Computed values

L10-ordered MnGa | PBE | magnetization M 1.25 μB per atom
Fe₂Ni₂AsP(112̄0) surface (R3̄m), 7.4 Å thick film | PBEsol | average DOS within approximately ±0.2 eV of the Fermi level 0.670 states/eV per atom | near-E_F spin polarization -36.22 % | maximum spin magnetic moment on a single atom 2.290 μ_B
ZrO₂ (zirconia) (Pca2₁), (100) surface, 10.6 Å thick film | r²SCAN | ionization potential 7.42 eV
monoclinic HfO2 (P21/c), (010) surface, 10.4 Å film | HSE06 (remark: doubtful: the cell's symmetry or starting geometry may have kept it from a lower structure) | calculated energy band gap 2.97 eV; vs expt.: bulk HfO2 (monoclinic, P21/c): band gap 5.8 eV
SrH2 (Fm-3m) | r²SCAN+D4 | average volume per atom 16.5 Å^3/atom; vs expt.: SrH2 (Pnma): volume 14.93 Å³/atom (293 K, diffraction)
RuO2 (P42/mnm), P substituting for O, 1 in 16 | r²SCAN | lattice parameter a 4.570 Å | cell parameter along the c axis 3.129 Å | ⟨d⟩ from the doped site to its 3 NNs 2.140 Å | change in cell volume per atom 4.427 %
Sc₃AlN₄ (Pm3̄m) | PET-MAD-S 1.6 (machine-learned potential) | Voigt–Reuss–Hill shear modulus 172.9 GPa | isotropic Young's modulus in the Voigt–Reuss–Hill (VRH) scheme 408.6 GPa | enthalpy of mixing ΔH_mix from the Fm3̄m end members ScN and AlN 121.9 meV/atom | Voigt-Reuss-Hill Poisson ratio ν_VRH 0.182 | polycrystalline longitudinal sound velocity 10.23 km s⁻¹ | polycrystalline shear wave velocity 6.382 km s⁻¹
WC-type NbN (P-6m2), Ta substituting for Nb, 12.5% Ta | r²SCAN | average DOS within approximately ±0.4 eV of the Fermi level 0.092 states/eV per atom